Crystal & Space group & Case & measured & Method & Remark & Result \\
\hline
half-Heusler LiInGe & F-43m, No. 216 & - & - & LDA & - & formation energy from the elements -0.3 eV per atom \\
NbGa$_3$ & I4/mmm, No. 139 & +1.5% biaxial strain in the (001) plane & - & GGA-PBEsol & - & ρ$_{0λ}$ within the basal plane 53.25 10⁻¹⁶ Ω m²; ρ$_0$ × λ (∥ c) 36.62 10⁻¹⁶ Ω m²; strain energy 7.052 meV atom⁻¹; direction-averaged in-plane stress σ$_{ip}$ (positive for tension) 4.713 GPa \\
beta-LiAl & Fd-3m, No. 227 & - & - & PW91 & - & DOS near E$_F$ (about ±0.2 eV) 0.174 states/eV per atom; mean carrier speed at the Fermi energy 5.507 10⁵ m/s \\
TiTaAl2 & P4/mmm & - & - & GGA-PBE & - & DOS near E$_F$ (about ±0.2 eV) 0.688 states/eV per atom \\
In$_4$P$_3$Bi & P-43m, No. 215 & - & - & LDA & - & computed bandgap 0.0 eV \\
antiperovskite Ti$_3$AlC & - & - & - & PET-OMAD-S (machine-learned potential) & without LO-TO splitting & highest phonon wavenumber at q = 0 (without LO–TO splitting) 711 1/cm \\
hcp Li & P6$_3$/mmc, No. 194 & -3% uniaxial strain along [0001] & unstrained Li (Im-3m): plasma energy = 6.4 eV (Drude fit to optical data), plasma energy = 6.4 eV (by fitting optical data) & r²SCAN & - & DOS near E$_F$ (about ±0.2 eV) 0.447 states/eV per atom; mean carrier speed at the Fermi energy 8.393 10⁵ m/s; free-carrier plasma energy averaged over all directions 6.747 eV; unscreened plasma energy in the basal plane 6.620 eV; Drude plasma energy ħω_p along the c axis 6.994 eV; direction-averaged ρλ 9.912 10⁻¹⁶ Ω m² \\
cubic Rb$_2$S & - & +0.8% biaxial strain in the (001) plane & - & GGA-PBEsol & - & computed lowest direct band-gap energy E$_{dir}$ 2.422 eV \\
3C-Ag & - & -2% biaxial strain in the (001) plane & - & GGA-PBEsol & doubtful & strain energy 3.746 meV atom⁻¹ \\
InGaAlN3 & P3m1 & -2.4% biaxial strain in the (0001) plane & - & GGA-PBE & - & strain energy 17.61 meV atom⁻¹; direction-averaged in-plane stress σ$_{ip}$ (positive for tension) -9.065 GPa \\
Cs2NaInF6 & Fm-3m & - & a = 8.905 Å (K2NaCrF6 type, Guinier powder X-ray diffraction), density = 4.87 g/cm³ (K2NaCrF6 type, X-ray density) & GGA-PBEsol & - & lattice parameter a 8.871 angstrom; density ρ 4.925 g cm⁻³; mean nearest-neighbour distance 2.330 angstrom \\
TiTaNb$_2$C$_4$ & P4/mmm, No. 123 & - & - & GGA-PBEsol & - & formation energy from the elements -0.7 eV per atom \\